tetragonal Zr2ReAg (P4/mmm, No. 123) was studied in PBEsol, where its logarithmic mean energy of the phonons that couple equals 12.5 meV, its London penetration depth without defects equals 53 nm, its coherence length without defects equals 93 nm, its spread of the superconducting gap over the Fermi surface equals 40 % and its product of λ and the phonons' mean square energy equals 168 meV². Within PBEsol, trigonal Ca2MgIn3 (P3m1, No. 156) is found to have an energy of formation of -0.4 eV per atom. Within PBEsol, NiAs-type titanium monoantimonide (P6_3/mmc, No. 194) is found to have a phonon-limited resistivity at 300 K along the best direction of 25.16 μΩ cm, a ratio of the highest to the lowest resistivity by direction of 3.80, a phonon-limited resistivity at 77 K by Ziman's formula of 8.33 μΩ cm, a rise of the phonon-limited resistivity with temperature at 300 K of 0.36 % per K, a Drude lifetime of the electrons at 300 K of 12.5 fs and a plasma energy in PBEsol of 2.81 eV. Within r²SCAN+rVV10, orthorhombic SrSnSe2 (Pmn2_1, No. 31) is found to have a net moment of 0.0 μB per atom. tetragonal La2C3 (lanthanum sesquicarbide) (I4/mmm, No. 139) was studied in r²SCAN+rVV10, where its volume equals 17 Å³ per atom. Experimentally, La2C3 (I-43d) has a volume of 17.14 Å³/atom (diffraction). Within HSE06, Ca3Co2O6 (C2/m) is found to have a calculated least direct gap of 3.91 eV. As measured, Ca3Co2O6 (R-3c) has a band gap of 1.35 eV (film, UV-visible absorption). Within r2SCAN, rhombohedral Ac2MgSnO6 (R-3, No. 148) is found to have a density-of-states mass of the electrons of 0.40 mₑ, an electron mass in the lightest direction of 0.37 mₑ, an electron mass in the heaviest direction of 0.43 mₑ, an electrons' distance to the next band at their edge of 0.81 eV, a density-of-states mass of the holes of 9.21 mₑ and a hole mass in the lightest direction of 1.11 mₑ. cubic HfCu2Zn (Fm-3m, No. 225) was studied in r2SCAN, where its volume equals 14 Å³ per atom. Within PBEsol, hexagonal NaMg3N (P6_3/mmc, No. 194) is found to have a resistivity at 300 K of a square wire 8 nm wide of 46.2 μΩ cm. Within r²SCAN+rVV10, from the optical spectrum, tetragonal ThSiS (I4/mmm, No. 139) (wavelength: 633, thickness: 10) is found to have a plasma energy of the free electrons of 3.42 eV. GaAl4Sb5 (Imm2) was studied in DD-r²SCANH with spin-orbit coupling, where its excess of the least direct gap over the band gap by DD-r2SCANH equals 0.30 eV. tetragonal Th(CN2)2 (I4/mcm, No. 140) was studied in r²SCAN+rVV10, where its energy of formation equals -0.8 eV per atom.